Calculated properties

* rhombohedral ZnCd₄Se₂Te₃ (R3m, #160): Stillinger-Weber (force field) lowest zone-center optical phonon frequency (negative if imaginary) 33.61 cm^-1
* monoclinic Hg₂Cd₃ZnSe₄Te₂ (Cm, #8): DFT (r2SCAN) E_f -0.53 eV per atom
* tetragonal ZnAgRbO₂ (I4mm, #107): HISS theoretical lowest direct band-gap energy E_dir 2.155 eV
* hexagonal LiKSe (P6̄m2, #187): BLYP mean atomic volume 27.5 Å3/atom [experiment: LiKSe (P4/nmm): volume 24.62 Å³/atom (diffraction)]
* trigonal CdAgLaSb₂ (P3m1, #156), at 3 GPa: DD-RSH-CAM theoretical E_g 0.29 eV
* monoclinic HgTlCsS₂ (P2/c, #13): hybrid DFT (HSE06) theoretical E_g 2.41 eV
* orthorhombic PbSiO₄ (P222₁, #17): AM05 (remark: doubtful: it includes the strain energy of another functional's geometry) E_f -1.62 eV per atom
* rhombohedral AlCd₃ScO₆ (R3m, #160), at 12 GPa: DFT (r2SCAN) (remark: without LO-TO splitting) highest phonon wavenumber at q = 0 (without LO–TO splitting) 772 cm^-1
* tetragonal CuAsO₄ (I4̄, #82): DFT (PBEsol) (remark: without LO-TO splitting) highest phonon wavenumber at q = 0 (without LO–TO splitting) 768 cm^-1
* Rb2TlAsO4 (Imm2): DFT (PBEsol) (remark: doubtful) direction-averaged hole mass m_h (harmonic mean) 1.080 m0
* orthorhombic CClN (Pmmn, #59), at 1.5 GPa: HISS theoretical lowest direct band-gap energy E_dir 8.136 eV
* Sn3Si2C3 (Fmm2), on the lattice of Ge3Si2C3: r2SCAN+rVV10 theoretical E_g 0.00 eV
* Sn4Ge7Si (P3m1): GFN1-xTB (tight binding) Voigt–Reuss–Hill shear modulus 17.12 GPa, Young's modulus (Voigt–Reuss–Hill average) 46.97 GPa, elastic constant C11 79.77 GPa, elastic constant C12 49.34 GPa, elastic constant C13 45.86 GPa, elastic constant C33 113.6 GPa
* monoclinic Na₂SiGeH₆ (Pm, #6): PBEsol+D3 mean atomic volume 12.0 Å3/atom
* SrCaMgSe3 (C2/c): DFT (r2SCAN) ε_∞ (isotropic average) 5.247, long-wavelength index of refraction (isotropic average) 2.291
* rhombohedral AuK₂F (R3̄m, #166): vdW-DF2 mean atomic volume 28.3 Å3/atom
* rhombohedral Ga₂InBP₄ (R3m, #160): r2SCAN+rVV10 (remark: doubtful: it includes the strain energy of another functional's geometry) E_f -0.21 eV per atom
* trigonal InPd₄Au (P3m1, #156): AM05 electronic density of states near the Fermi level (within about 0.2 eV) 1.018 states/eV per atom
* rhombohedral MoZrTaP₃ (R3, #146): PET-OMAD-S (machine-learned potential) E_f -1.03 eV per atom
* orthorhombic GaIn₃As₃Sb (Pmm2, #25): DFT-LDA E_f -0.18 eV per atom
* monoclinic GaCuAg₂F₆ (C2/m, #12): PET-MAD-S 1.6 (machine-learned potential) mean atomic volume 13.6 Å3/atom
* NiCuZnAl (F-43m): DFT (r2SCAN) volumetric mass density 7.349 g/cm^3, average distance from each atom to its closest neighbor 2.507 Å, unit-cell edge length a 5.789 Å, Ni-site bond length averaged over the 8 nearest neighbours 2.507 Å
* hexagonal PtSc₃Y₃Si₂ (P6̄2m, #189): vdW-DF3-opt2 electronic density of states near the Fermi level (within about 0.2 eV) 1.468 states/eV per atom
* rhombohedral ordered Si₀.₅Ge₀.₁Sn₀.₄ (R3m, #160), at 1 GPa: r2SCAN-L electronic density of states near the Fermi level (within about 0.2 eV) 0.024 states/eV per atom
* tetragonal ordered Cs₀.₅Rb₁.₅Se (P4̄m2, #115): SevenNet-l3i5 (machine-learned potential) elastic constant C44 4.16 GPa, Poisson's ratio (Voigt–Reuss–Hill average) 0.318, polycrystalline longitudinal sound velocity 2.488 km s⁻¹, shear sound speed (polycrystalline) 1.287 km s⁻¹, θ_D from the mean sound velocity 119.3 K
* trigonal Ta₂BaO₆ (P3̄1m, #162): TASK (remark: doubtful) CBM effective mass 6.09 m0
* tetragonal CaRbCsI₄ (I4mm, #107): DFT (PBEsol) CBM effective mass 0.58 m0
* cubic OsSi₂ (Fm3̄m, #225): hybrid DFT (HSE06) theoretical E_g 0.00 eV [experiment: OsSi2 (orthorhombic, Cmce): band gap 1.4 eV]
* Ca2V2O7 (P-1): DFT (r2SCAN) (remark: without LO-TO splitting) highest phonon wavenumber at q = 0 (without LO–TO splitting) 946 cm^-1
* rhombohedral Ta₂WV₂ (R3̄m, #166): SCAN (remark: doubtful: it includes the strain energy of another functional's geometry) E_f 0.00 eV per atom
* PtCu3 (Pm-3m), +3% uniaxial strain along [110], other dimensions held: hybrid DFT (HSE06) lowest zone-center optical phonon frequency (negative if imaginary) 128.4 cm^-1
* orthorhombic Mg₂GeO₄ (Cmc2₁, #36), on the lattice of Mg2SiO4: HSE06+BSE index of refraction at 589 nm (excitons included) 1.893 [experiment: unstrained Mg2GeO4 (Fd-3m): refractive index 1.769 (powder, at 589 nm, grain immersion in white light)]